First-principles data

| crystal | symmetry | case | functional | remark | calculated smallest direct gap [eV] | measured |
|---|---|---|---|---|---|---|
| Al2 Bi1 O6 Sc1 | P4/mmm | - | PBEsol | - | 2.464 | - |
| O9 Pb3 Ti2 Zr1 | Pmm2 | +1% biaxial strain in the (100) plane | PBEsol | - | 2.260 | - |
| Al1 Ga2 P3 | P63mc | - | PBE+D3(BJ) | - | 1.629 | - |
| Ge5STe4 | I4/mmm | - | vdW-DF-C09 | doubtful: the gap is so narrow that the bands may be crossed or inverted | 0.093 | - |
| hexagonal WSi2 | P6222 | +0.75% biaxial strain in the (10-10) plane | PW91 | doubtful: the gap is so narrow that the bands may be crossed or inverted | 0.654 | - |
| SnGeO4 | Cmmm | +0.5% biaxial strain in the (001) plane | PBE0@PBE | - | 3.432 | - |
| Ca2 Cl1 F3 | R3m | - | PBEsol | - | 5.740 | - |
| ordered In0.5Ga0.5N | P3m1 | +1% biaxial strain in the (10-10) plane | PBE | doubtful: the gap is so narrow that the bands may be crossed or inverted | 0.090 | In0.5Ga0.5N (alloy, wurtzite, P63mc): band gap = 1.75 eV (film, 295 K, optical absorption) |